First-principles data

Formula  Space group  Theory  Remark  Result  experimental value
discandium carbide  R3̄m  r2SCAN  -  average DOS within approximately ±0.2 eV of the Fermi level 0.619 states/eV per atom; average Fermi velocity 1.820 10⁵ m/s; Hill shear modulus 51.43 GPa; VRH-averaged elastic modulus E 128.8 GPa; C11 215.3 GPa; C12 58.80 GPa  -
GeMg₂Se₄  I4̄2m  LDA  -  wavenumber of the lowest-lying optical phonon at the Brillouin zone centre (negative if imaginary) 61.24 cm-1; mean clamped-ion dielectric constant 5.847; long-wavelength refractive index n∞ averaged over polarisation directions 2.418; optical birefringence (extraordinary minus ordinary) 0.016  -
Al₂MoW  Fm3̄m  PET-MAD-S 1.6 (machine-learned potential)  doubtful: the cell is unstable against strain in DFT  C11 61.23 GPa; C12 249.7 GPa; C44 134.0 GPa  -
In₂O₅Sr₂  C2/m  PBEsol  -  cell volume per atom 14.7 Å3/atom  In2O5Sr2 (Ima2): volume = 15.46 Å³/atom (diffraction)